First-principles data

formula & symmetry & system & functional & atomic volume [Å³ per atom] & expt. \\
\hline
rhombohedral NaTlO2 & R-3m & - & GGA-PBEsol & 13.4 & - \\
rhombohedral Ba2NBr & R-3m & - & GGA-PBEsol & 28.4 & - \\
anatase TiO2 & I41/amd & at 7.5 GPa & GGA-PBE & 11.3 & TiO2 (I41/amd) at ambient pressure: volume 11.35 Å³/atom (298 K, diffraction) \\
hcp Cd & P63/mmc & +1.6% uniaxial strain along [0001] & PET-OMat-S (machine-learned potential) & 22.8 & unstrained Cd (P63/mmc): volume 21.59 Å³/atom (diffraction) \\
wurtzite ZnSe & - & - & LDA & 21.6 & volume 22.39 Å³/atom (diffraction) \\
rocksalt LaS & Fm-3m & at 2 GPa & PBE+D3 & 24.2 & LaS (Fm-3m) at ambient pressure: volume 24.24 Å³/atom (diffraction) \\
SiO2 & Cc & - & PET-OMAD-S (machine-learned potential) & 15.4 & volume 14.65 Å³/atom (diffraction) \\
hexagonal SiSn & P-6m2 & - & MS2 & 26.9 & - \\
rocksalt ZrC & - & at 2 GPa & MACE-MPA-0 (machine-learned potential) & 13.1 & ZrC (Fm-3m) at ambient pressure: volume 12.98 Å³/atom (298 K, diffraction) \\
tetragonal W2Al3 & I4/mmm & - & GGA-PBE & 15.6 & - \\
hcp Zn & - & at 15 GPa & BLYP & 13.8 & Zn (P63/mmc) at ambient pressure: volume 15.21 Å³/atom (diffraction) \\
W & Im-3m & - & GGA-PBEsol & 15.7 & volume 15.85 Å³/atom (diffraction) \\
trigonal MoIr & P-3m1 & - & GGA-PBE & 15.2 & MoIr (Pmma): volume 14.64 Å³/atom (diffraction) \\
NaCl-type BaS & - & (111) in-plane biaxial strain of -0.75% & GGA-PBEsol & 31.6 & unstrained BaS (Fm-3m): volume 32.58 Å³/atom (diffraction) \\
trigonal SrMg2Sb2 & P-3m1 & (0001) in-plane biaxial strain of -2% & PET-OMat-S+D3(BJ) (machine-learned potential) & 28.7 & unstrained SrMg2Sb2 (P-3m1): volume 29.96 Å³/atom (diffraction) \\
L12 ScAl3 & Pm-3m & - & AM05 & 16.9 & - \\
Mg3PbSe4 & Pm-3m & - & LDA & 22.2 & - \\
tetragonal MoCu & P4/mmm & - & r²SCAN & 13.6 & - \\
NiAs-type ScTe & P6_3/mmc & +1.2% [0001] uniaxial strain & MACE-MPA-0 (machine-learned potential) & 25.6 & - \\
KTaO3 & Pm-3m & -2% biaxial strain in the (001) plane & r²SCAN & 12.3 & unstrained KTaO3 (Pm-3m): volume 12.69 Å³/atom (298 K, diffraction) \\
hexagonal NaNbS2 & P6_3/mmc & -0.5% [0001] uniaxial strain & GGA-PBEsol & 17.4 & unstrained NaNbS2 (P63/mmc): volume 17.81 Å³/atom (diffraction) \\
B2 IrAl & Pm-3m & - & BLYP & 14.4 & - \\
2H-SnS2 & P-3m1 & at 1.5 GPa & PBE+D3(BJ) & 21.5 & - \\
trigonal Pb2HgTe3 & P-3m1 & - & PET-OMAD-S (machine-learned potential) & 31.2 & - \\
LiGaGe & P63mc & - & r²SCAN & 17.1 & volume 17.07 Å³/atom (diffraction) \\
wurtzite GaN & P63mc & - & SCAN & 11.4 & volume 11.52 Å³/atom (diffraction) \\
orthorhombic PtCu3 & Pmmm & - & r²SCAN & 12.5 & - \\
2H-ZnS & - & at 7.5 GPa & GGA-PBE & 18.4 & ZnS (P63mc) at ambient pressure: volume 19.81 Å³/atom (diffraction) \\
cubic Mg2Si & - & (110) in-plane biaxial strain of -0.5% & GGA-PBEsol & 20.9 & unstrained Mg2Si (Fm-3m): volume 21.22 Å³/atom (diffraction) \\
tetragonal Ti2Ag & I4/mmm & - & PET-OMAD-S (machine-learned potential) & 16.5 & - \\
hexagonal delafossite YCuO2 & - & - & LDA & 14.6 & - \\
ZrNiSn half-Heusler & - & - & PET-OMAD-S (machine-learned potential) & 18.6 & volume 18.91 Å³/atom (diffraction) \\